Calculated properties

At the PBEsol level, FeGaAl in I4mm shows a second-order elastic constant C44 of 152.3 GPa, a polycrystalline Poisson's ratio ν (Hill average) of 0.241, a polycrystalline P-wave velocity of 6.574 km s⁻¹, a speed of sound (shear waves, polycrystal) of 3.838 km s⁻¹ and a θD^el of 546.3 K.

According to r2SCAN, LiHfRhGe in F-43m has a second-order elastic constant C44 of 103.7 GPa, a polycrystalline Poisson's ratio ν (Hill average) of 0.301, a polycrystalline P-wave velocity of 4.946 km s⁻¹, a speed of sound (shear waves, polycrystal) of 2.636 km s⁻¹ and a θD^el of 356.3 K.

At the PET-OMat-S (machine-learned potential) level, Au₂CuGa in P4/mmm shows a second-order elastic constant C44 of 38.05 GPa, a polycrystalline Poisson's ratio ν (Hill average) of 0.423, a polycrystalline P-wave velocity of 3.156 km s⁻¹, a speed of sound (shear waves, polycrystal) of 1.150 km s⁻¹ and a θD^el of 154.4 K.

According to SevenNet-l3i5 (machine-learned potential), SrScAg₂Ga₂ in P3̄m1 has a second-order elastic constant C44 of 16.57 GPa, a polycrystalline Poisson's ratio ν (Hill average) of 0.322, a polycrystalline P-wave velocity of 3.701 km s⁻¹, a speed of sound (shear waves, polycrystal) of 1.896 km s⁻¹ and a θD^el of 223.1 K.

According to PET-OMat-S (machine-learned potential), CoCu₂Ni₂ in I4mm has a second-order elastic constant C44 of 109.4 GPa, a polycrystalline Poisson's ratio ν (Hill average) of 0.317, a polycrystalline P-wave velocity of 5.515 km s⁻¹, a speed of sound (shear waves, polycrystal) of 2.853 km s⁻¹ and a θD^el of 425.6 K.

At the EAM (force field) level, Ti₃MoCu₂ in P3̄m1 shows a second-order elastic constant C44 of 33.25 GPa, a polycrystalline Poisson's ratio ν (Hill average) of 0.332, a polycrystalline P-wave velocity of 5.118 km s⁻¹, a speed of sound (shear waves, polycrystal) of 2.567 km s⁻¹ and a θD^el of 342.6 K.

According to PET-OMat-S+D3(BJ) (machine-learned potential), YAgTe₂ in P3̄m1 has a second-order elastic constant C44 of 20.88 GPa, a polycrystalline Poisson's ratio ν (Hill average) of 0.334, a polycrystalline P-wave velocity of 3.494 km s⁻¹, a speed of sound (shear waves, polycrystal) of 1.746 km s⁻¹ and a θD^el of 193.2 K.

At the PET-OMAD-S (machine-learned potential) level, Sc₂In₂AlN₅ in R3m shows a second-order elastic constant C44 of 108.0 GPa, a polycrystalline Poisson's ratio ν (Hill average) of 0.240, a polycrystalline P-wave velocity of 7.537 km s⁻¹, a speed of sound (shear waves, polycrystal) of 4.410 km s⁻¹ and a θD^el of 651.8 K.

At the PET-MAD-S 1.6 (machine-learned potential) level, ZrAgSn in P6̄2m (using the ZrAgAl cell parameters) shows a second-order elastic constant C44 of 61.43 GPa, a polycrystalline Poisson's ratio ν (Hill average) of 0.402, a polycrystalline P-wave velocity of 5.001 km s⁻¹, a speed of sound (shear waves, polycrystal) of 2.022 km s⁻¹ and a θD^el of 256.9 K.

At the Stillinger-Weber (force field) level, wurtzite ZnS in P63mc shows a second-order elastic constant C44 of 20.44 GPa, a polycrystalline Poisson's ratio ν (Hill average) of 0.372, a polycrystalline P-wave velocity of 5.162 km s⁻¹, a speed of sound (shear waves, polycrystal) of 2.330 km s⁻¹ and a θD^el of 289.4 K. In the lab, ZnS (P63mc) shows a C44 of 28.6 GPa and a Poisson's ratio of 0.31 (single crystal). In the lab, ZnS (sphalerite, F-43m) shows a transverse speed of sound of 2.56 km/s and a Debye temperature of 310 K. In the lab, ZnS (β, F-43m) shows a longitudinal speed of sound of 5.51 km/s.

According to SevenNet-0 (machine-learned potential), Sc₄Co₃ in R3̄m has a second-order elastic constant C44 of 36.11 GPa, a polycrystalline Poisson's ratio ν (Hill average) of 0.352, a polycrystalline P-wave velocity of 4.941 km s⁻¹, a speed of sound (shear waves, polycrystal) of 2.361 km s⁻¹ and a θD^el of 305.8 K.

According to MACE-MPA-0 (machine-learned potential), ZnIn₂GeO₆ in P6̄m2 has a second-order elastic constant C44 of 56.66 GPa, a polycrystalline Poisson's ratio ν (Hill average) of 0.343, a polycrystalline P-wave velocity of 5.207 km s⁻¹, a speed of sound (shear waves, polycrystal) of 2.548 km s⁻¹ and a θD^el of 367.2 K.

According to PBEsol, Sc₂RuPd in Fm3̄m has a second-order elastic constant C44 of 58.14 GPa, a polycrystalline Poisson's ratio ν (Hill average) of 0.328, a polycrystalline P-wave velocity of 5.413 km s⁻¹, a speed of sound (shear waves, polycrystal) of 2.737 km s⁻¹ and a θD^el of 359.0 K.

According to PET-MAD-S 1.6 (machine-learned potential), ZrCu₂Ga in P6₃/mmc has a second-order elastic constant C44 of 66.75 GPa, a polycrystalline Poisson's ratio ν (Hill average) of 0.299, a polycrystalline P-wave velocity of 5.074 km s⁻¹, a speed of sound (shear waves, polycrystal) of 2.718 km s⁻¹ and a θD^el of 365.5 K.

At the PET-OMAD-S (machine-learned potential) level, BaMgAgGa in R3m shows a second-order elastic constant C44 of 7.34 GPa, a polycrystalline Poisson's ratio ν (Hill average) of 0.315, a polycrystalline P-wave velocity of 3.197 km s⁻¹, a speed of sound (shear waves, polycrystal) of 1.663 km s⁻¹ and a θD^el of 183.4 K.

At the Stillinger-Weber (force field) level, Cd₂Hg₃Te₅ in I4̄m2 shows a second-order elastic constant C44 of 19.73 GPa, a polycrystalline Poisson's ratio ν (Hill average) of 0.328, a polycrystalline P-wave velocity of 2.993 km s⁻¹, a speed of sound (shear waves, polycrystal) of 1.515 km s⁻¹ and a θD^el of 156.4 K.

At the PET-OMat-S (machine-learned potential) level, VFeGa in I4mm shows a second-order elastic constant C44 of 98.90 GPa, a polycrystalline Poisson's ratio ν (Hill average) of 0.310, a polycrystalline P-wave velocity of 5.632 km s⁻¹, a speed of sound (shear waves, polycrystal) of 2.957 km s⁻¹ and a θD^el of 421.1 K.

According to PBEsol, InGa2AlSb4 in P-42m (remark: doubtful: differences from other cells or methods may come from unequal k-meshes, smearings or other settings) has a second-order elastic constant C44 of 32.64 GPa.

At the MACE-MPA-0 (machine-learned potential) level, HfTa₆P₄ in P6̄m2 (remark: doubtful: the cell is unstable against strain in DFT) shows a second-order elastic constant C44 of 96.69 GPa, a polycrystalline Poisson's ratio ν (Hill average) of 0.338, a polycrystalline P-wave velocity of 5.035 km s⁻¹, a speed of sound (shear waves, polycrystal) of 2.490 km s⁻¹ and a θD^el of 329.6 K.

At the MACE-MPA-0 (machine-learned potential) level, LuSnO in P4/nmm shows a second-order elastic constant C44 of 13.61 GPa, a polycrystalline Poisson's ratio ν (Hill average) of 0.339, a polycrystalline P-wave velocity of 3.514 km s⁻¹, a speed of sound (shear waves, polycrystal) of 1.734 km s⁻¹ and a θD^el of 216.5 K.

At the PET-OMat-S (machine-learned potential) level, Ga₄NAs₂Bi in R3m shows a second-order elastic constant C44 of 17.40 GPa, a polycrystalline Poisson's ratio ν (Hill average) of 0.357, a polycrystalline P-wave velocity of 3.611 km s⁻¹, a speed of sound (shear waves, polycrystal) of 1.704 km s⁻¹ and a θD^el of 201.3 K.

According to LDA, Tl in Im3̄m has a second-order elastic constant C44 of 13.47 GPa and a polycrystalline Poisson's ratio ν (Hill average) of 0.417. As measured, Tl (Im-3m) has a C44 of 12 GPa (at 523 K, by inelastic neutron scattering). As measured, Tl (P63/mmc) has a Poisson's ratio of 0.45 (polycrystal, 295 K).

At the PBEsol level, BaMoPO6 in P312 shows a second-order elastic constant C44 of 35.99 GPa, a largest local magnetic moment (spin contribution) of 0.774 μ_B, a polycrystalline Poisson's ratio ν (Hill average) of 0.329, a polycrystalline P-wave velocity of 5.950 km s⁻¹, a speed of sound (shear waves, polycrystal) of 3.002 km s⁻¹ and a θD^el of 420.7 K.

At the PET-OMat-S (machine-learned potential) level, Fe12Si5 in R32 shows a second-order elastic constant C44 of 48.31 GPa, a polycrystalline Poisson's ratio ν (Hill average) of 0.337, a polycrystalline P-wave velocity of 5.860 km s⁻¹, a speed of sound (shear waves, polycrystal) of 2.903 km s⁻¹ and a θD^el of 430.5 K.

According to SevenNet-l3i5 (machine-learned potential), BaSi₄O₉ in P6̄c2 has a second-order elastic constant C44 of 67.27 GPa, a polycrystalline Poisson's ratio ν (Hill average) of 0.272, a polycrystalline P-wave velocity of 7.981 km s⁻¹, a speed of sound (shear waves, polycrystal) of 4.464 km s⁻¹ and a θD^el of 634.4 K.

According to PET-OMat-S (machine-learned potential), Fe₅AlSi₄ in P4/mmm has a second-order elastic constant C44 of 115.7 GPa, a polycrystalline Poisson's ratio ν (Hill average) of 0.262, a polycrystalline P-wave velocity of 7.760 km s⁻¹, a speed of sound (shear waves, polycrystal) of 4.407 km s⁻¹ and a θD^el of 662.2 K.

At the MACE-MPA-0 (machine-learned potential) level, CrNi₆Bi in P4/mmm shows a second-order elastic constant C44 of 60.08 GPa, a polycrystalline Poisson's ratio ν (Hill average) of 0.322, a polycrystalline P-wave velocity of 5.032 km s⁻¹, a speed of sound (shear waves, polycrystal) of 2.579 km s⁻¹ and a θD^el of 369.8 K.

At the MACE-MPA-0 (machine-learned potential) level, Sc₂Pd₃ZnSi₄ in P4̄m2 (using the Y₂Pd₃ZnSi₄ cell parameters) shows a second-order elastic constant C44 of 19.88 GPa, a polycrystalline Poisson's ratio ν (Hill average) of 0.407, a polycrystalline P-wave velocity of 4.593 km s⁻¹, a speed of sound (shear waves, polycrystal) of 1.815 km s⁻¹ and a θD^el of 236.3 K.

According to PET-OMat-S (machine-learned potential), ZrNi₂As₂ in I4/mmm has a second-order elastic constant C44 of 6.59 GPa and a polycrystalline Poisson's ratio ν (Hill average) of 0.432.

At the MACE-MPA-0 (machine-learned potential) level, BaCu₂O₄ in I4₁/a shows a second-order elastic constant C44 of 29.21 GPa, a polycrystalline Poisson's ratio ν (Hill average) of 0.353, a polycrystalline P-wave velocity of 4.852 km s⁻¹, a speed of sound (shear waves, polycrystal) of 2.314 km s⁻¹ and a θD^el of 322.0 K.

At the PET-OMAD-S (machine-learned potential) level, Mg₂Zn₃S₄Te in R3m shows a second-order elastic constant C44 of 14.79 GPa, a polycrystalline Poisson's ratio ν (Hill average) of 0.340, a polycrystalline P-wave velocity of 4.822 km s⁻¹, a speed of sound (shear waves, polycrystal) of 2.376 km s⁻¹ and a θD^el of 282.5 K.

At the SevenNet-0 (machine-learned potential) level, LaFePdSb₂ in P4/nmm shows a second-order elastic constant C44 of 24.17 GPa, a polycrystalline Poisson's ratio ν (Hill average) of 0.360, a polycrystalline P-wave velocity of 3.499 km s⁻¹, a speed of sound (shear waves, polycrystal) of 1.637 km s⁻¹ and a θD^el of 195.8 K.